Simulation summary

With SevenNet-0 (machine-learned potential), we obtain for Fe3Co4Ga (P4/mmm) a mean atomic volume of 11.6 Å3/atom.
Calculations on Mg3ZnO4 (Pmm2) with PBEsol yield a mean atomic volume of 11.1 Å3/atom.
With PBEsol, we obtain for Mg4InGaBi2N8 (Pm) a mean atomic volume of 14.1 Å3/atom.
Calculations on NbCo2Cu (Fm-3m) ((001) biaxial strain, ε = +0.75%) with PET-OMAD-S (machine-learned potential) yield a mean atomic volume of 12.1 Å3/atom.
With r2SCAN, we obtain for TaRu3 (P63/mmc) a mean atomic volume of 14.5 Å3/atom.
Measurements on WO3 (P21/c) find a volume of 13.24 Å³/atom (diffraction). With PET-OMAD-S (machine-learned potential), we obtain for gamma-WO3 (remark: doubtful) a mean atomic volume of 13.7 Å3/atom.
With PBEsol, we obtain for CdHgZn5Se7 (R3m) a mean atomic volume of 24.0 Å3/atom.
With HSE06, we obtain for Sr2CaIn3Bi6 (C2/m) a mean atomic volume of 30.7 Å3/atom.